Calculated properties

crystal & space group & system & functional & remark & result & observed \\
\hline
AgCuB$_2$S$_2$Se$_2$ & C2, no. 5 & -1.6% equibiaxial strain in (010) & hybrid DFT (HSE06) & - & theoretical VBM–CBM gap 2.7 eV & - \\
AlGa$_4$N$_5$ & I-4, no. 82 & - & mBJ & - & orientationally averaged effective hole mass (harmonic average) 0.562 mₑ & - \\
RuSrTeO$_6$ & P312, no. 149 & at 20 GPa & optB88-vdW & - & largest local spin magnetic moment μ$_{spin}$ 1.422 μB & - \\
CrRbS$_2$ & R3m, no. 160 & +2% biaxial (10-10) strain at constant perpendicular cell length & PBEsol0 & - & largest local spin magnetic moment μ$_{spin}$ 3.042 μB; ΔE vs. the undeformed cell 7.657 meV per atom; average of the two in-plane principal stresses (tension taken as positive) 2.809 GPa & - \\
CdZnAgTi & P4mm, no. 99 & using the TiAgZnIn cell parameters & DFT (PBEsol) & - & electronic DOS in a window of about ±0.2 eV centered on the Fermi energy 0.753 states/eV per atom; average v$_F$ 3.943 10⁵ m/s; direction-averaged Drude plasma frequency 4.758 eV; ab-plane unscreened plasma frequency 4.926 eV; Drude ħω_p (c-axis component) 4.404 eV; ρ$_{0λ}$ averaged over transport directions 10.45 10⁻¹⁶ Ω m² & - \\
In4AlAs5 & R3m & - & DFT (r2SCAN) & without LO-TO splitting & highest Γ-point phonon frequency 359 cm⁻¹ & - \\
GaB$_2$NAs$_2$ & P3m1, no. 156 & at 6 GPa & PBE0 & - & theoretical VBM–CBM gap 1.7 eV & - \\
SrGe$_2$BrCl$_5$ & Cm, no. 8 & - & DFT (LDA) & doubtful: it includes the strain energy of another functional's geometry & ΔH$_{mix}$ relative to SrGe$_2$Br$_6$ (C2/m) and SrGe$_2$Cl$_6$ (C2/m) -17.76 meV per atom & - \\
ZnSr$_2$O$_3$ & Pnma, no. 62 & +2% biaxial (100) strain at constant perpendicular cell length & DFT (PBEsol) & - & lowest optical phonon frequency at Γ (imaginary shown as negative) 55.71 cm⁻¹; ⟨ε$_∞$⟩ 4.166; n$_∞$ (orientational average) 2.041 & - \\
Be2SnSiAs4 & I-4 & - & DD-PBE0 & - & theoretical VBM–CBM gap 1.2 eV & - \\
Al$_3$InN$_4$ & P3m1, no. 156 & +1.6% equibiaxial strain in (0001) & DFT (r2SCAN) & - & ΔE vs. the undeformed cell 6.901 meV per atom; average of the two in-plane principal stresses (tension taken as positive) 5.931 GPa & - \\
Cu$_3$O & P-31m, no. 162 & - & CHGNet 0.3.0 (machine-learned potential) & - & atomic volume 11 Å^3/atom & - \\
ZnCd$_3$S$_2$Te$_2$ & P3m1, no. 156 & at 1.5 GPa & Stillinger-Weber (force field) & - & lowest optical phonon frequency at Γ (imaginary shown as negative) 44.33 cm⁻¹ & - \\
PbGe8C & R3m & - & hybrid DFT (HSE06) & - & theoretical VBM–CBM gap 0.0 eV & - \\
L10 iron platinum & P4/mmm, no. 123 & +3% [100] uniaxial strain, lateral dimensions fixed & MEAM (force field) & - & lowest optical phonon frequency at Γ (imaginary shown as negative) 165.4 cm⁻¹ & - \\
Pd$_2$VNb & P4/mmm, no. 123 & - & optB88-vdW & - & ΔE$_f$ -0.3 eV atom⁻¹ & - \\
TiGaSi & Cmcm & - & PET-OMat-S (machine-learned potential) & - & atomic volume 15 Å^3/atom & - \\
AlZr$_2$ & P-62m, no. 189 & - & hybrid DFT (HSE06) & - & theoretical VBM–CBM gap 0.0 eV & AlZr2 (phase not stated): band gap = 0 eV (metallic, no gap) \\
SnGe$_2$Si$_5$ & P-42m, no. 111 & uniaxial [001] strain of +2% & DFT (r2SCAN) & - & average lateral strain -0.520 % & - \\
Al$_3$PSb$_2$ & I-4m2, no. 119 & - & DFT (r2SCAN) & - & atomic volume 26 Å^3/atom & - \\
Zn$_2$NiSi & I-4m2, no. 119 & - & DFT (r2SCAN) & - & electronic DOS in a window of about ±0.2 eV centered on the Fermi energy 0.470 states/eV per atom; average v$_F$ 5.822 10⁵ m/s & - \\
HgPb$_3$Se$_2$Te$_2$ & R-3m, no. 166 & - & HSE03 & - & theoretical direct gap E$_g$,dir 0.965 eV; orientationally averaged effective hole mass (harmonic average) 0.700 mₑ & - \\
K3MgCoBiO6 & C2 & - & AM05 & - & electronic DOS in a window of about ±0.4 eV centered on the Fermi energy 0.313 states/eV per atom; spin polarisation near the Fermi level -95.73 %; largest local spin magnetic moment μ$_{spin}$ 2.582 μB & - \\
W$_3$Ti$_2$C$_2$N$_3$ & P3m1, no. 156 & - & DFT (r2SCAN) & - & electronic DOS in a window of about ±0.2 eV centered on the Fermi energy 0.266 states/eV per atom; spin polarisation near the Fermi level -70.18 %; largest local spin magnetic moment μ$_{spin}$ 0.448 μB & - \\
CsCl-type InRh & - & - & DFT (PBEsol) & - & electronic DOS in a window of about ±0.2 eV centered on the Fermi energy 0.618 states/eV per atom; average v$_F$ 4.000 10⁵ m/s & - \\
TaLuN$_2$O & Fmm2, no. 42 & - & hybrid DFT (HSE06) & - & density ρ 10.90 g cm⁻³; avg. NN distance r$_{NN}$ 2.032 Å; unit-cell parameter a 7.686 Å; length of lattice vector b 7.939 Å; c lattice constant 7.987 Å; average distance from the Lu site to its 8 nearest neighbors 2.593 Å & - \\
In$_4$AsSb$_3$ & P3m1, no. 156 & - & SevenNet-0 (machine-learned potential) & - & lowest optical phonon frequency at Γ (imaginary shown as negative) 27.37 cm⁻¹ & - \\
AlMnF$_5$ & Immm, no. 71 & +1.6% equibiaxial strain in (100) & CHGNet 0.3.0 (machine-learned potential) & - & lowest optical phonon frequency at Γ (imaginary shown as negative) 38.90 cm⁻¹ & - \\
AlNi$_2$La$_2$ & Immm, no. 71 & - & MS-B86bl & - & electronic DOS in a window of about ±0.2 eV centered on the Fermi energy 0.773 states/eV per atom & - \\
magnesium telluride & R3m, no. 160 & -0.5% equibiaxial strain in (0001) & r2SCAN0 & doubtful: the k-mesh, or the interpolation on it, may be too coarse & theoretical direct gap E$_g$,dir 4.321 eV & unstrained MgTe (F-43m): band gap = 3.5 eV (quoted in the Experimental column of Table 1) \\
Ag$_2$KCsTe$_2$ & P-3m1, no. 164 & - & r2SCAN+D3(BJ) & - & effective mass of electrons 0.11 mₑ & - \\
IrCoGe$_2$ & Pmn2$_1$, no. 31 & uniaxial [010] strain of -2% & DFT (PBEsol) & - & atomic volume 14 Å^3/atom & - \\